Simulation summary

Within r²SCAN, a neutral Zr-on-Ni antisite defect (Zr_Ni) in Zr2Ni (I4/mcm) (24 atoms per supercell) is found to have a DOS within ~0.4 eV of E_F of 1.008 states/eV per atom. The (11-20) facet of CdHgSSe (R3m) (d_slab = 4.2 Å) was studied in PET-OMat-S (machine-learned potential), where its surface formation energy equals 0.17 J m⁻². Within PET-OMat-S (machine-learned potential), a neutral Sc-site vacancy (V_Sc) in ScGaO3 (R3c) (40-atom simulation cell, with respect to the elemental phases) is found to have a defect formation energy of 12.99 eV. CrMo3C2N2 (P-6m2) was studied in GGA-PBE (remark: doubtful: it includes the strain energy of another functional's geometry), where its heat of formation equals -0.24 eV per atom. Substitutional Pb on the In site (Pb_In) (site 1 of 4) in Au2In2SnSb (Pmm2) (substitution level 1/8) was studied in GGA-PBEsol, where its unit-cell parameter a equals 4.676 Å, its b-axis length equals 4.712 Å, its c equals 13.41 Å, its average distance from the impurity site to the 10 nearest atoms equals 3.198 Å and its ΔV_atom/V_atom equals 1.124 %. In the lab, AlAs (F-43m) shows an ionisation energy of 6 eV. The (10-10) facet of WZ aluminum arsenide (d_slab = 7.0 Å) was studied in PBE+D3(BJ), where its E_vac − E_VBM equals 5.30 eV. Experimentally, undoped HfSiO4 (amorphous) has a band gap of 6.0 eV. Bi substituting for Hf in HfSiO4 (F-43m) (1 in 4) was studied in GGA-PBE, where its theoretical largest gap near E_F equals 3.842 eV and its theoretical occupied-unoccupied gap equals 0.433 eV. The (101) facet of ordered Mg2Si0.5Ge0.5 (P4/mmm) (d_slab = 3.6 Å) was studied in HSE03, where its electron affinity χ equals 2.54 eV. ordered CdSe0.25S0.75 (P-43m) was studied in MACE-MPA-0 (machine-learned potential), where its cell volume per atom equals 27.2 Å3/atom. Within GGA-PBE, ordered W0.25Mo0.75S2 (Pm) (remark: doubtful) is found to have an electron effective mass of 0.62 m_0. Measurements on PbZrO3 (Amm2) find a volume of 14.36 Å³/atom (diffraction). PbZrO3 (lead zirconate) (Amm2) was studied in SevenNet-0 (machine-learned potential), where its cell volume per atom equals 15.2 Å3/atom. Experimentally, TiO2 (rutile, P42/mnm) has a formation enthalpy of -225.7 kcal/mol. columbite titanium dioxide was studied in GGA-PBEsol, where its heat of formation equals -3.15 eV per atom. Within PET-OMat-S (machine-learned potential), substitutional As on the S site (As_S) in B2S2Te (I41md) (substitution level 1/12) is found to have a ΔE_sub of 1.34 eV. A slab model of the (0001) surface of LiNbO3 (lithium niobate) (thickness ~9 Å, H replacing the outermost Li atoms) was studied in HSE06@PBE, where its theoretical E_g equals 5.28 eV. Within AM05, VHf2NbO8 (I-4) (remark: doubtful: it includes the strain energy of another functional's geometry) is found to have a heat of formation of -3.10 eV per atom. The (100) facet of Fe4Ni (C2/m) (d_slab = 5.7 Å) was studied in GGA-PBE, where its DOS within ~0.2 eV of E_F equals 1.017 states/eV per atom, its spin polarization ratio near the Fermi energy equals -67.49 % and its maximum local spin moment equals 2.972 μ_B. The (010) facet of AlIn5As6 (Cm) (d_slab = 12.7 Å) was studied in RPBE, where its electron affinity χ equals 3.90 eV. Within GGA-PBE, a neutral As vacancy in BAlAs2 (P-4m2) (32-atom cell) is found to have an average displacement of first-nearest-neighbor atoms away from the defect site of -0.002 Å and a max. displacement of host atoms of 0.503 Å. Bi substituting for Si in Si2N2O (Cmc21) (1 in 12) was studied in SevenNet-0 (machine-learned potential), where its ΔE_sub equals 6.41 eV. The (001) facet of NbS2 (niobium disulfide) (I41/amd) (d_slab = 7.2 Å) was studied in GGA-PBEsol, where its surface formation energy equals 0.57 J m⁻². Experimentally, Ga2O3 (C2/m) has an electron affinity of 4 eV. Within GGA-PBE, the (001) surface of β-Ga2O3 (C2/m) (11.4 Å film) is found to have an electron affinity χ of 5.75 eV. The (110) facet of ordered Zr0.5Ti0.5Si2 (F222) (d_slab = 8.5 Å) was studied in DFT-LDA, where its DOS within ~0.2 eV of E_F equals 0.644 states/eV per atom. Within GGA-PBEsol, the (100) facet of ordered PdGe0.5Si0.5 (Pmn21) (d_slab = 3.5 Å) is found to have a work function Φ of 4.88 eV. Within r2SCAN+D4, a neutral Se-on-S antisite defect (Se_S) in In3GaSe3S (P3m1) (32-atom simulation cell, with respect to the elemental phases) (remark: doubtful: it includes the strain energy of another functional's geometry) is found to have a defect formation energy of 0.20 eV.